- Cd₂CuRb₃Cl₉ (space group C2/m): r2SCAN+U+rVV10 theoretical minimum direct band gap 1.21 eV
- Mo₂CrRbO₈ (space group P3̄): r2SCAN+U n-type DOS effective mass 2.7 m_e, conduction band effective density of states N_c at 300 K 1.1e+20 cm^-3, separation between the lowest conduction band and the next one of the same spin 0.00 eV, absolute energy difference between the majority- and minority-spin conduction band edges 0.07 eV, effective mass of holes 4.7 m_e, m_dh* 7.0 m_e
- Ti7Zn2In3 (space group Fmmm): r²SCAN average net Bader charge per Ti atom 0.74 e, average net Bader charge per Zn atom -0.99 e, average net Bader charge per In atom -1.06 e
- HfAuSi (space group C2/m): r²SCAN worst-axis resistivity scaling figure of merit ρ_0 × λ 26.5 ×10⁻¹⁶ Ω m²
- wurtzite cadmium selenide (space group P6₃mc): r2SCAN+rVV10 m_n* parallel to the (001) plane 0.11 m_e, electron m* (∥ c) 0.10 m_e [lab value: electron mass = 0.13 m_e (in the basal plane, polaron mass, B parallel to c, cyclotron resonance), electron mass = 0.13 m_e (wurtzite, along c)]
- Zn₄P₆N₁₂S (space group I4̄3m): HSE theoretical energy band gap 5.8 eV
- AcAg3Sc4O12 (space group Im-3): r²SCAN shortest Ag–O distance 2.03 Å, shortest Sc–O distance 2.11 Å, shortest Ac–O distance 2.74 Å
- ErCuAl (space group P-62m): r²SCAN average net Bader charge per Er atom 1.47 e, average net Bader charge per Cu atom -1.84 e, average net Bader charge per Al atom 0.37 e
- Zn₂MgP₂ (space group P3̄m1): r²SCAN elastic stiffness constant C11 164 GPa, elastic stiffness constant C12 54.5 GPa, elastic stiffness constant C13 35.1 GPa, elastic stiffness constant C33 146 GPa, elastic stiffness constant C44 30.5 GPa, elastic stiffness constant C14 -8.1 GPa
- VAgF₆ (space group P4₂/mcm): r2SCAN + spin-orbit coupling band gap E_g including spin-orbit coupling (r2SCAN) 1.23 eV
- FeC2O4·2H2O (space group C2/c): r2SCAN+U+rVV10 K_0 34 GPa
- Ni₄YbAs₂ (space group P4₂/mnm): r²SCAN Fermi-level DOS projected onto Yb 5d orbitals (per eV per Yb atom) 0.41, Fermi-level DOS projected onto Yb 4f orbitals (per eV per Yb atom) 1.25, Fermi-level DOS projected onto Ni 3d orbitals (per eV per Ni atom) 0.86, Fermi-level DOS projected onto As 4s orbitals (per eV per As atom) 0.029, Fermi-level DOS projected onto As 4p orbitals (per eV per As atom) 0.43
- CrZrB₂ (space group Amm2): r²SCAN worst-axis resistivity scaling figure of merit ρ_0 × λ 163 ×10⁻¹⁶ Ω m²
- La5Sn3Br (space group P63/mcm): r²SCAN volume 32 Å³ per atom [lab value: volume = 30.97 Å³/atom (diffraction)]
- C14H12BrN5O2 (space group P-1): r2SCAN+rVV10 average atomic basin volume of carbon from Bader analysis 8.7 Å³, average atomic basin volume of hydrogen from Bader analysis 4.6 Å³, average atomic basin volume of oxygen from Bader analysis 17.5 Å³, average atomic basin volume of nitrogen from Bader analysis 16.2 Å³, average atomic basin volume of bromine from Bader analysis 42.5 Å³
- GaV₁₁ (space group Immm): r²SCAN total magnetic moment per atom 0.0 μB per atom